HgCu<sub>2</sub>Bi [Pmmn, no. 59] by r²SCAN -> cell volume per atom 20 Å^3/atom
PdCu<sub>2</sub>Ga [P4/mmm, no. 123] by SCAN -> cell volume per atom 13 Å^3/atom
BiSbIn<sub>2</sub>O<sub>6</sub> [R3, no. 146] by r²SCAN -> cell volume per atom 15 Å^3/atom
wurtzite magnesium selenide [P6<sub>3</sub>mc, no. 186] by SevenNet-0+D3(BJ) (machine-learned potential) -> cell volume per atom 26 Å^3/atom
niobium (Nb) [Im-3m, no. 229], +1.5% [001] uniaxial strain by r²SCAN -> cell volume per atom 18 Å^3/atom [measured: unstrained Nb (Im-3m): volume = 17.98 Å³/atom (diffraction)]
TeO3 [Pnna] by PET-OMAD-S+D3(BJ) (machine-learned potential) -> cell volume per atom 13 Å^3/atom [measured: TeO3 (R-3c): volume = 11.27 Å³/atom (diffraction)]
Mo2VRh [P4/mmm] by GGA-PBEsol -> cell volume per atom 14 Å^3/atom
In<sub>2</sub>Al<sub>5</sub>P<sub>3</sub>As<sub>4</sub> [R3m, no. 160] by GGA-PBEsol -> cell volume per atom 23 Å^3/atom